DFT results

Cd3HgS2Te2 (Pmm2) by r²SCAN → atomic volume 30.2 Å3/atom
Ti4CoAg3 (P4/mmm) by PBEsol (remark: doubtful: it relaxed to a cell whose proportions differ from the given one's by over 8%) → density of states within about 0.2 eV of the Fermi energy 1.299 states/eV per atom, spin polarization near EF 1.68 %, modulus of rigidity (Hill average) 33.85 GPa, Young's modulus E in the Hill approximation 93.56 GPa, elastic stiffness constant C11 149.2 GPa, elastic stiffness constant C12 115.9 GPa
InGa3Al2As2Sb4 (P1) by MACE-MPA-0 (machine-learned potential) → atomic volume 28.6 Å3/atom
Ba2CaAu (Pmmn) by r²SCAN → b lattice parameter 11.32 Å, c 7.447 Å, density ρ 4.735 g/cc, average nearest-neighbor distance 3.168 Å
In4GaAsSb4 (Imm2), (001)-plane biaxial strain: -1.6% by SOGGA → atomic volume 31.3 Å3/atom
YHf4Mn5 (P4/mmm) by PET-OMat-S (machine-learned potential) → atomic volume 16.6 Å3/atom
HfTiV2Ge2 (Cmcm) by optPBE-vdW → density of states within about 0.4 eV of the Fermi energy 0.655 states/eV per atom
Al3Y3AgCuCd (P-6) by PBEsol → formation energy from the elements -0.46 eV atom⁻¹
CrPd8 (I4/mmm), AFM stacking of FM (110) layers by PBEsol → magnetic moment 0.00 μ_B/atom
CsKSnF6 (P312) by SevenNet-l3i5 (machine-learned potential) → elastic stiffness constant C44 7.75 GPa, Poisson's ratio νH in the Hill approximation 0.308, aggregate compressional wave velocity VP 2.813 km s⁻¹, vt (polycrystal) 1.482 km s⁻¹, ΘD (elastic) 171.0 K
C2H3AuClN (P21/m) by r²SCAN+D3(BJ) → atomic volume 13.5 Å3/atom
Mn3FeCo2Ni6 (Pmm2) by HSE06 → density of states within about 0.4 eV of the Fermi energy 0.352 states/eV per atom, spin polarization near EF -49.09 %, largest on-site spin moment 3.740 μ_B
Fe2P-type palladium silicide, uniaxially strained by +0.75% along [11-20] by r²SCAN → atomic volume 14.1 Å3/atom [lab value: unstrained Pd2Si (P-62m): volume = 13.94 Å³/atom (diffraction)]
Ga4NPAs2 (P-4m2) by HSE06 → atomic volume 18.9 Å3/atom
alpha-tellurium dioxide (P41212) by r²SCAN → calculated lowest direct band-gap energy E_dir 3.477 eV [lab value: smallest direct gap = 3.79 eV (alpha-TeO2 (paratellurite), powder, diffuse reflectance spectroscopy)]
C4H5NO4Se (P-1), uniaxial ε_[010] = +2.4%, ε⊥ = 0 by MACE-MPA-0+D3(BJ) (machine-learned potential) → energy relative to the unstrained structure 0.774 meV/atom, stress along the uniaxial loading direction (positive for tension) 0.843 GPa